Computed values

orthorhombic GaInAsSb (space group Pmm2, orthorhombic) by DFT-PBEsol => volume per atom 28 Å^3/atom
trigonal SbBAs2 (space group P-3m1, trigonal) by rev-vdW-DF2 => volume per atom 20 Å^3/atom
tetragonal Ba2ZrTiO6 (space group P4mm, tetragonal), under biaxial strain of +3% in the (110) plane by rigid-ion Morse (force field) (remark: doubtful) => volume per atom 14 Å^3/atom
orthorhombic CoNiGeSi (space group Pmn21, orthorhombic) by DFT-PBEsol => volume per atom 12 Å^3/atom
rhombohedral PbSi5N8 (space group R-3m, rhombohedral) by PET-OMat-S (machine-learned potential) => volume per atom 10 Å^3/atom
hexagonal YSeH (space group P-6m2, hexagonal), ε_[11-20] = +1.2%, uniaxial by DFT (LDA) => volume per atom 16 Å^3/atom
double perovskite Sr2VMoO6 by DFT-PBEsol (remark: not the ground state; doubtful) => volume per atom 12 Å^3/atom
Li3SbO4 (space group I4/mmm) by SevenNet-0 (machine-learned potential) => volume per atom 10 Å^3/atom [measured: Li3SbO4 (P2/c): volume 9.49 Å³/atom (293 K, diffraction)]
tetragonal CuSn2SbBr8 (space group P4mm, tetragonal) by rev-vdW-DF2 => volume per atom 32 Å^3/atom
orthorhombic Mn5FeSn2 (space group Amm2, orthorhombic), at 10 GPa by DFT-PBEsol => volume per atom 13 Å^3/atom
hcp La (space group P63/mmc) by PET-MAD-S 1.6 (machine-learned potential) (remark: doubtful: it relaxed to a cell whose proportions differ from the given one's by over 8%) => volume per atom 37 Å^3/atom [measured: La (Fm-3m): volume 37.30 Å³/atom (diffraction)]
trigonal CdAl2SnO6 (space group P-3m1, trigonal), under biaxial strain of -1.5% in the (0001) plane by r²SCAN+D3(BJ) => volume per atom 12 Å^3/atom